Crystal, Symmetry, System, measured, Functional, Remark, Result
(11-20)-oriented ordered CdS0.6Se0.2Te0.2 surface, "R3m, No. 160", 4.2 Å film, -, PBEsol, -, electron affinity 3.74 eV
Ga4N3Cl3, Cm, -, -, PBE+D3(BJ), -, cell volume per atom 19.2 A^3/atom
(100)-oriented Mg5CdO6 surface, "C2/m, No. 12", 4.6 Å film, -, PBE+D3, -, E_vac − EF 3.97 eV
ZrSe3, "P2_1/m, No. 11", "2D form, 2 layers", -, rev-vdW-DF2, doubtful: the gap is so narrow that the bands may be crossed or inverted, computed lowest direct bandgap 0.497 eV
Ti3N2, "R-3c, No. 167", -, -, r2SCAN, -, "near-Fermi-level density of states (DOS, window half-width ≈ 0.4 eV) 0.477 states/eV per atom"
(10-11)-oriented Ni3S2 surface, "R32, No. 155", 12.0 Å film, -, revPBE, -, "near-Fermi-level density of states (DOS, window half-width ≈ 0.2 eV) 0.578 states/eV per atom"
NaBeSb, "P6_3/mmc, No. 194", "neutral Sb vacancy (VSb), under -1.6% of biaxial strain in the (0001) plane, 24-atom cell", -, LDA (VWN), doubtful, M_tot per cell 0.000 μ_B; maximum site-projected spin moment 0.000 μ_B
ordered Sc0.5In0.5N, "P4/mmm, No. 123", -, -, PET-MAD-S 1.6 (machine-learned potential), -, cell volume per atom 12.0 A^3/atom
TaWN2, "P3m1, No. 156", -, -, PBEsol, -, "near-Fermi-level density of states (DOS, window half-width ≈ 0.2 eV) 0.757 states/eV per atom; average Fermi velocity 2.789 10⁵ m/s"
Li4NH, C2/c, "C substituting for N, 1 in 4", -, r²SCAN+D3(BJ), -, M_tot per cell 1 μ_B; maximum site-projected spin moment 0.359 μ_B
ScZnInO4, R3m, "neutral In vacancy, 28-atom cell", -, PBEsol, -, M_tot per cell 3 μ_B; maximum site-projected spin moment 0.449 μ_B
ordered PbSe0.25Te0.75, "P4/mmm, No. 123", "substitutional Sb on the Te site (SbTe) (site 2 of 2), 16.7% Sb", -, SCAN, -, computed energy of the lowest unoccupied state relative to the highest occupied state 0.000 eV
A15 Ti3Ir, -, "substitutional Cd on the Ir site (CdIr), 25% Cd", -, LDA, -, "near-Fermi-level density of states (DOS, window half-width ≈ 0.4 eV) 1.284 states/eV per atom"
BiSbI6, R-3, -, -, PET-OMat-S+D3(BJ) (machine-learned potential), -, C44 5.75 GPa; highest Γ-point phonon frequency of the simulation cell 164.9 1/cm; alloy formation enthalpy from the R-3 parent compounds BiI3 and SbI3 0.647 meV/atom
Ag2Cr3Se6Te, "P-62m, No. 189", -, -, r2SCAN, -, net spin moment 0.60 μ_B/atom
Pd2Au3, C2/m, "(100) surface, 12.1 Å film", -, rev-vdW-DF2, -, E_vac − EF 5.26 eV
LiCd, "R-3m, No. 166", "substitutional In on the Cd site (InCd), 12.5% In", -, PBEsol, -, "near-Fermi-level density of states (DOS, window half-width ≈ 0.4 eV) 0.350 states/eV per atom"
(11-20)-oriented LiAgCl2 surface, "R-3m, No. 166", 7.4 Å film, -, PBE0@PBE, -, computed E_gap 4.89 eV
3R-WS2, -, -, optical gap = 2.07 eV (3R), LDA, -, computed E_gap 0.83 eV
(11-20)-oriented ordered In0.5Al0.5N surface, "P3m1, No. 156", 8.3 Å film, -, PBE, -, ionization potential (IP) 5.16 eV
rutile ZnF2, P42/mnm, -, "a = 4.703, c = 3.134 Å (296 K), density = 4.9 g/cm³ (tetragonal)", r2SCAN, -, length of lattice vector a 4.708 angstrom; cell length c 3.138 angstrom; density 4.937 g/cm^3; mean nearest-neighbor separation 2.018 angstrom; shortest interatomic distance 2.018 angstrom
InAlO3, P63/mmc, "neutral In interstitial, 30-atom cell", -, PBE, -, computed max. energy gap near EF 0.787 eV; computed energy of the lowest unoccupied state relative to the highest occupied state 0.000 eV
BaSrHf2O6, I-42m, -, -, LDA, doubtful: it includes the strain energy of another functional's geometry, E_form -3.70 eV atom⁻¹
GePb3C3Sn, Pmm2, -, -, MACE-MPA-0 (machine-learned potential), -, cell volume per atom 20.7 A^3/atom
ZrS2, P63mc, "sheet, 1 layer", -, r²SCAN+rVV10, doubtful: it includes the strain energy of another functional's geometry, E_form -1.79 eV atom⁻¹
Zr4C3N, R-3m, "(11-20) surface, 8.3 Å film", -, PBE, -, surface energy σ 3.08 J m⁻²
In2CTe, "R3m, No. 160", -, -, PET-OMAD-S+D3(BJ) (machine-learned potential), -, cell volume per atom 23.5 A^3/atom
zinc-blende GaN, F-43m, "(110) surface, 7.9 Å film", "bulk GaN (zincblende, F-43m): band gap = 3.24 eV (300 K, direct)", LDA, -, computed E_gap 1.49 eV
inverse spinel CdIn2O4, "Imma, No. 74", "neutral In vacancy (VIn) (6-fold site), 28-atom cell, from the pure elements", -, SevenNet-0 (machine-learned potential), -, defect formation energy 7.82 eV
Ni2GaBi, "Pmn2_1, No. 31", -, -, PBE, -, E_form -0.10 eV atom⁻¹
InN, -, "substitutional Al on the In site (AlIn), 1 in 18", -, PBE, -, computed energy of the lowest unoccupied state relative to the highest occupied state 0.000 eV
ordered As2S1.5Se1.5, -, "neutral Se vacancy (VSe) (site 3 of 3) in a sheet, 30-atom cell, from the pure elements", -, PBE+D3(BJ), -, defect formation energy 1.29 eV